Ga<sub>2</sub>Se<sub>2</sub>Te (I4<sub>1</sub>md), -3% [001] uniaxial strain; HSE; calculated min. direct gap 2.765 eV
SbCl2Br (P1); HISS; calculated min. direct gap 3.204 eV
Ge<sub>5</sub>SSe<sub>4</sub> (I4/mmm); MACE-MPA-0 (machine-learned potential); wavenumber of the lowest-lying optical phonon at the Brillouin zone centre (negative if imaginary) -104.8 1/cm
MnP-type NiSi (Pnma), +1.5% biaxial strain in the (001) plane; r²SCAN; atomic volume 12.1 Å^3/atom; vs observed: unstrained NiSi (Pnma): volume = 12.10 Å³/atom (diffraction)
Sc3Al2GaN6 (P3m1); PET-MAD-S 1.6 (machine-learned potential); G<sub>VRH</sub> 64.75 GPa; Young's modulus (Voigt–Reuss–Hill average) 171.6 GPa; elastic stiffness constant C<sub>11</sub> 261.3 GPa; elastic stiffness constant C<sub>12</sub> 114.0 GPa; elastic stiffness constant C<sub>13</sub> 127.6 GPa; elastic stiffness constant C<sub>33</sub> 213.0 GPa
B2 RuAl (Pm-3m), +1.5% biaxial strain in the (110) plane, other dimensions held; HSE; near-Fermi-level density of states (DOS, window half-width ≈ 0.2 eV) 0.646 states/eV per atom; mean Fermi speed 6.562 10⁵ m/s; E<sub>strain</sub> 9.508 meV/atom; average in-plane normal stress (+ tensile, − compressive) 7.403 GPa
Y<sub>3</sub>Hf<sub>2</sub>ZrP<sub>6</sub> (C2/m); PET-MAD-S 1.6 (machine-learned potential); bulk modulus 106 GPa
HfSn<sub>3</sub>S<sub>6</sub>Se<sub>2</sub> (C2/m); GGA-PBEsol; calculated min. direct gap 0.319 eV
W3SnS7Se (P3m1); BEEF-vdW; calculated electronic band gap 0.00 eV
TaCuCo<sub>4</sub> (F-43m); PET-OMat-S (machine-learned potential); atomic volume 12.0 Å^3/atom
CdSiN2 (I-4m2); HSE (remark: doubtful); calculated min. direct gap 1.722 eV
Pd2Sn3 (P-3m1), on the lattice of Pd2Ga3; SG4 (remark: without LO-TO splitting); top zone-centre optical mode 279 1/cm